DFT results

compound; space group; system; experimental value; theory; result
AlLi3S4V; No. 11; -; -; HSE06; calculated smallest valence-to-conduction band separation at the same k-point 3.39 eV
BeClCsF4Mg; No. 216; -; -; HSE06; "calculated smallest valence-to-conduction band separation at the same k-point 6.63 eV; crystallographic density Dx 3.56 g/cm3; decomposition energy (negative if stable) 98 meV/atom"
BCu2KS3; No. 62; -; -; HSE06+D3; "calculated smallest valence-to-conduction band separation at the same k-point 2.83 eV; crystallographic density Dx 3.59 g/cm3; decomposition energy (negative if stable) 51 meV/atom"
Ca3MgGa8O16; Pm; -; -; r2SCAN; calculated smallest valence-to-conduction band separation at the same k-point 4.05 eV
I4K2Pb; No. 65; -; -; HSEsol; "calculated smallest valence-to-conduction band separation at the same k-point 3.83 eV; crystallographic density Dx 3.91 g/cm3; decomposition energy (negative if stable) 0 meV/atom"
Cl8In2V3; No. 166; -; -; HSE06; calculated smallest valence-to-conduction band separation at the same k-point 2.86 eV
copper aluminum ditelluride (CuAlTe2); No. 122; -; band gap = 2.06 eV (chalcopyrite, 300 K); HSE06; calculated smallest valence-to-conduction band separation at the same k-point 2.26 eV
Al2O3; R-3; -; Al2O3 (α (sapphire), R-3c): band gap = 8.8 eV; HSE06; calculated smallest valence-to-conduction band separation at the same k-point 4.28 eV
chalcopyrite CuGaTe2; I-42d; -; band gap = 1.2 eV, density = 5.95 g/cm³ (chalcopyrite, 298 K); HSEsol; "calculated smallest valence-to-conduction band separation at the same k-point 1.40 eV; crystallographic density Dx 6.05 g/cm3; decomposition energy (negative if stable) -71 meV/atom"
ScAlN2; P3m1; -; -; HSE06; calculated smallest valence-to-conduction band separation at the same k-point 4.59 eV
BO4Pa; No. 141; -; -; HSE06; "calculated smallest valence-to-conduction band separation at the same k-point 4.38 eV; calculated Eg (with SOC) 4.23 eV"
O5SSi; No. 19; -; -; HSE06; calculated smallest valence-to-conduction band separation at the same k-point 6.40 eV
K3AlO3; C2/m; -; -; r2SCAN; calculated smallest valence-to-conduction band separation at the same k-point 3.67 eV
As2HeLi4Mg2P6Zr4; No. 1; no spin; -; r2SCAN; calculated smallest valence-to-conduction band separation at the same k-point 0.65 eV
Ca3Pb8S14Sr3; No. 6; -; -; HSE06; calculated smallest valence-to-conduction band separation at the same k-point 2.44 eV
LaO10ReV2; No. 87; -; -; HSE06; "calculated smallest valence-to-conduction band separation at the same k-point 4.37 eV; calculated Eg (with SOC) 4.29 eV"
As2MgO10SnTi; No. 2; -; -; HSE06; calculated smallest valence-to-conduction band separation at the same k-point 4.83 eV
CaMgSbCl; R-3m; -; -; HSE06; calculated smallest valence-to-conduction band separation at the same k-point 2.63 eV
Cd3In2O12Sn3; No. 11; -; -; HSE06; calculated smallest valence-to-conduction band separation at the same k-point 2.32 eV
CaCs4Na3SbTe3; No. 129; -; -; HSE06; "calculated smallest valence-to-conduction band separation at the same k-point 2.42 eV; calculated Eg (with SOC) 2.24 eV"
corundum-type In2O3; R-3c; -; "density = 7.31 g/cm³ (rhombohedral, calculated from the unit cell); In2O3 (Ia-3): band gap = 2.93 eV (single crystal, photoelectron spectroscopy)"; HSE06; "calculated smallest valence-to-conduction band separation at the same k-point 2.78 eV; crystallographic density Dx 7.27 g/cm3; decomposition energy (negative if stable) 26 meV/atom"
KBi2OS2Cl; P4/nmm; -; -; HSE06; calculated smallest valence-to-conduction band separation at the same k-point 1.42 eV
zinc oxalate (ZnC2O4); No. 14; -; -; HSE06; calculated smallest valence-to-conduction band separation at the same k-point 5.18 eV
Bi3InSe6; No. 160; -; Bi1.5In0.5Se3 (alloy, R-3m): band gap = 0.6 eV (film, optical); HSE06+D3; "calculated smallest valence-to-conduction band separation at the same k-point 0.77 eV; calculated Eg (with SOC) 0.07 eV; crystallographic density Dx 7.63 g/cm3; decomposition energy (negative if stable) 2 meV/atom"